Computed values

At the r2SCAN meta-GGA level, the (131) surface of Mg2SiO4 (Cmc21) shows a surface energy γ of 0.93 J m-2.

According to HSE06 hybrid DFT, potassium tetratitanate (C2/m) has a calculated smallest direct band-gap energy E_g,dir of 4.89 eV. When K2Ti4O9 (C2/m) is measured, the band gap is 3.54 eV (optical absorption edge).

At the r²SCAN with the RPA's correction level, a neutral O vacancy in Ti2IrO6 (P42/mnm) shows a RPA-corrected oxygen vacancy formation energy of 2.99 eV.

According to the study of a defect (r²SCAN, against HSE06's band edges), Si replacing P in MgAl2GeP4 (Pmn21) has a formation energy of the defect with the Fermi level at mid-gap, under growth conditions that favour it of 2.65 eV.

According to r²SCAN+rVV10, Pd9As8 (Fm-3m) has a formation energy per atom of -0.25 eV atom⁻¹.

According to r²SCAN+rVV10, Ba7Bi2Te4 (P1) has an atomic volume of 43.5 Å^3/atom.

At the DFT (PBEsol) level, CaScSe2 (R-3m) shows a formation energy per atom of -1.84 eV atom⁻¹.

At the r²SCAN+U level, MgVO3 (Cmcm) (remark: the magnetic order is undecided) shows a maximum on-site magnetic moment of 0.72 μB, a magnetization of 0.00 T and an energetic preference for ferromagnetism over the lowest-lying alternative ordering of 0.0 meV per magnetic atom.